Computed values

| Compound | Space group | Case | Functional | Remark | Result | experiment |
|---|---|---|---|---|---|---|
| triclinic K$_2$LiInBr$_2$Cl$_4$ | P1 | - | DFT-PBEsol | - | formation energy -1.59 eV/atom | - |
| cubic Ca$_3$MgTe$_4$ | Pm$\bar{3}$m | - | DFT-PBEsol | - | theoretical energy band gap 0.32 eV | - |
| rhombohedral SrCrF$_6$ | R$\bar{3}$m | - | SOGGA11 | - | V/N 16.3 Å3/atom | volume 12.52 Å³/atom (diffraction) |
| MnP-type WP | Pnma | - | GAM | - | density of states N(E) averaged over approximately E$_F$ ± 0.2 eV 0.457 states/eV per atom | - |
| monoclinic GaSbS$_2$ | P2/c | - | DFT-PBEsol | - | density of states N(E) averaged over approximately E$_F$ ± 0.4 eV 0.132 states/eV per atom; frequency of the highest optical mode at Γ in the computed cell 341.9 cm^-1 | - |
| orthorhombic lithium metatitanate | Imm2 | - | DFT (r2SCAN) | - | theoretical E$_g$ (direct) 3.075 eV | - |
| tetragonal lutetium nickel borocarbide | I4/mmm | under uniaxial strain of +1% in the [001] direction | SCAN | - | V/N 10.3 Å3/atom | - |
| rhombohedral InGa$_2$B$_2$P$_5$ | R3m | - | hybrid DFT (HSE06) | - | m$_e$* 0.32 m_e | - |
| trigonal LiNi$_2$Au$_9$ | P$\bar{3}$m1 | - | HISS | doubtful: the average over energy may be far from the value at the Fermi level itself, and can even change the other way | density of states N(E) averaged over approximately E$_F$ ± 0.4 eV 0.289 states/eV per atom | - |
| tetragonal TbSBr | P4/nmm | - | WC | - | largest local magnetic moment (spin contribution) 5.829 Bohr magnetons | - |
| trigonal MgHg$_2$STe$_2$ | P3m1 | - | hybrid DFT (HSE06) | doubtful: it includes the strain energy of another functional's geometry | formation energy -0.57 eV/atom | - |
| orthorhombic Li$_2$Pb | Cmcm | - | hybrid DFT (HSE06) | - | min. optical phonon freq. at Γ (imag. as negative) 29.18 cm^-1 | - |
| rhombohedral InGaF$_6$ | R$\bar{3}$ | - | DFT-PBEsol | - | ε(0) 6.3 | - |
| tetragonal Ti$_2$Nb$_2$N$_3$ | I4/mmm | at the lattice parameters of Ti$_2$Mo$_2$N$_3$ | DFT-PBEsol | - | theoretical energy band gap 0.00 eV | - |
| monoclinic Tl$_2$Pb$_2$S$_3$ | C2/m | +1% (001) biaxial strain | r2SCAN+rVV10+SOC | - | V/N 27.8 Å3/atom | - |
| Nb3As | Pm-3n | - | DFT-PBEsol | - | formation energy -0.42 eV/atom | - |
| LaRuIrP2 | I-4m2 | - | SCAN+rVV10 | - | V/N 17.6 Å3/atom | - |
| B11 TiAg | P4/nmm | - | hybrid DFT (HSE06) | - | min. optical phonon freq. at Γ (imag. as negative) 88.26 cm^-1 | - |
| rhombohedral TlVF$_6$ | R$\bar{3}$m | - | DFT (LDA) | - | formation energy -2.88 eV/atom | - |
| cubic RuRhInSn | F$\bar{4}$3m | - | DFT (r2SCAN) | - | V/N 16.5 Å3/atom | - |
| MoRh2Zn | Pmmm | - | rev-vdW-DF2 | - | theoretical energy band gap 0.00 eV | - |
| cubic Ba$_2$AuAs | Fm$\bar{3}$m | at the lattice parameters of Ba$_2$AuSb | GAM | - | min. optical phonon freq. at Γ (imag. as negative) 42.72 cm^-1 | - |
| hexagonal Ga$_2$Sb | P6$_3$/mmc | - | rSCAN | - | V/N 22.0 Å3/atom | - |
| rhombohedral KNdTe$_2$ | R$\bar{3}$m | - | BEEF-vdW | - | largest local magnetic moment (spin contribution) 3.033 Bohr magnetons | - |